Simulation summary

BCT-ZnO, ε = +2.4% along [001], all other strain components zero
functional: DFT (PBEsol)
calculated smallest direct gap: 0.752 eV
measured: unstrained ZnO (P63mc): band gap 3.37 eV (powder, 10 K, photoluminescence)

AlSiS (R-3m)
functional: r²SCAN+rVV10
remark: doubtful
lattice thermal conductivity along the c axis at 300 K: 3.474 W/(m K)

Zn7S2Se2Te3 (R3m)
functional: HISS+SOC
calculated band gap: 1.36 eV

Hg2Zn2Se3Te (Pm)
functional: Stillinger-Weber (force field)
volume: 26.8 Å³ per atom

Ti2Cu2InGa (P-6m2)
functional: DFT (PBEsol)
resistivity times mean free path, ρλ (in the basal plane): 23.88 10⁻¹⁶ Ω m²
resistivity times mean free path, ρλ (along c): 4.588 10⁻¹⁶ Ω m²
Poisson's ratio (Hill average): 0.281
longitudinal speed of sound in a polycrystal: 5.394 km/s
transverse speed of sound in a polycrystal: 2.977 km/s
elastic Debye temperature: 399.4 K

Ca3N2 (P-3m1)
functional: mBEEF
volume: 17.7 Å³ per atom

TiWMo2Si8 (P4/mmm)
functional: r2SCAN meta-GGA
energy of formation: -0.41 eV per atom

InGa3P3Sb (P3m1), under 3 GPa
functional: r2SCAN meta-GGA
lowest optical phonon at the zone centre (negative if imaginary): 42.10 cm⁻¹

Hf2CrMn3 (R-3m), uniaxial strain ε = -0.75% along [1-100]
functional: MACE-MPA-0 (machine-learned potential)
energy relative to the unstrained cell: 0.451 meV/atom
uniaxial stress, positive in tension: -1.309 GPa

GdCuMnGe2 (I-4m2), (100)-plane biaxial strain: -1.2%
functional: r2SCAN meta-GGA
density of states within about 0.2 eV of the Fermi level: 0.394 states/eV per atom
spin polarisation near the Fermi level: -37.84 %
largest spin moment on one atom: 7.185 μB
energy relative to the unstrained cell: 3.277 meV/atom
mean in-plane stress, positive in tension: -2.542 GPa

Al3P2As (P3m1), +0.75% biaxial strain in the (0001) plane
functional: DFT (PBEsol)
volume: 21.5 Å³ per atom

MgAs2 (P2_1/m)
functional: DFT (PBEsol)
energy of formation: -0.18 eV per atom

BaCaPd4Zn4 (Cmmm)
functional: SOGGA11
energy of formation: -0.50 eV per atom

paramontroseite VO2 (Pnma), -1.2% biaxial strain in the (010) plane
functional: r2SCAN meta-GGA
lowest optical phonon at the zone centre (negative if imaginary): 10.10 cm⁻¹

AlBN2 (R3m), at 3 GPa
functional: WC
calculated band gap: 3.13 eV

Sc2O2Se (P-3m1)
functional: MS-PBEl
mean electron mass: 0.78 electron masses